DFT results

r2SCAN gives Sr2N (R-3m) a formation energy of -0.71 eV/atom.
PW91 predicts that AgGaSeTe (Cc) (remark: doubtful: the gap is so narrow that the bands may be inverted) has a mean electron effective mass of 0.04 m_e.
PBEsol predicts that FePdNi2 (Pmm2) (+2.25% shear strain between [010] and [100]) has a net magnetic moment of 1.15 μB/atom.
MACE-MPA-0 (machine-learned potential) gives A15 Mo3Ga a volume of 15.4 Å³/atom. Measurements on Mo3Ga (Pm-3n) find a volume of 15.05 Å³/atom (45 K, diffraction).